Q: What does DFT-HSE06 give for In$_3$Al$_2$P$_2$Sb$_3$ in R3m, no. 160 (lattice parameters set to In$_3$Al$_2$As$_2$Sb$_3$ values)?
A: The theoretical energy gap is 0.0 eV.

Q: What does DFT-r2SCAN give for calcium cadmium oxide (Ca$_3$CdO$_4$) in Pmmm, no. 47 (-0.5% (001) biaxial strain)?
A: The theoretical energy gap is 2.8 eV.

Task: estimate the r2SCAN+D3(BJ)-ATM+SOC result for Ca$_4$LaB$_3$O$_{10}$ in Cm, no. 8 (at a pressure of 10 GPa).
Answer: theoretical energy gap 5.3 eV

Q: What does PBEsol+U give for cubic manganese hexafluorozirconate (-0.5% (001) biaxial strain)?
A: The theoretical energy gap is 4.7 eV.

Q: What does DFT-HSE06 give for CaAl$_2$Se$_3$S in Ccc2, no. 37?
A: The theoretical energy gap is 4.1 eV.

Task: estimate the DFT-PBEsol result for α-PbO2-type germanium dioxide in Pbcn, no. 60 (applied [001]–[010] shear of +5.4%).
Answer: theoretical energy gap 1.9 eV
In experiments on unstrained GeO2 (rutile, P42/mnm), the band gap is 4.6 eV (single crystal, spectroscopic ellipsometry).

Task: estimate the Hartree-Fock result for tetragonal barium tungstate (initial structure: C2/c).
Answer: theoretical energy gap 14.5 eV

Task: estimate the r2SCAN+rVV10 result for hafnium tantalum nickel germanide (HfTaNi$_2$Ge$_4$) in P4mm, no. 99.
Answer: theoretical energy gap 0.0 eV

Q: What does HISS give for ZnN2 in C2/m (on the lattice of HgN2)?
A: The theoretical energy gap is 0.7 eV.

Task: estimate the DFT-r2SCAN result for Sr2STe in R-3m.
Answer: theoretical energy gap 2.1 eV

Q: What does DFT-HSE06 give for the Sr-Y compound Sr$_2$Y in I4/mmm, no. 139 (lattice parameters set to Sr$_2$Ca values)?
A: The theoretical energy gap is 0.0 eV.

Task: estimate the PBEsol+DMFT result for the Ta-Ti-Co compound TaTiCo in Ima2, no. 46.
Answer: theoretical energy gap 0.0 eV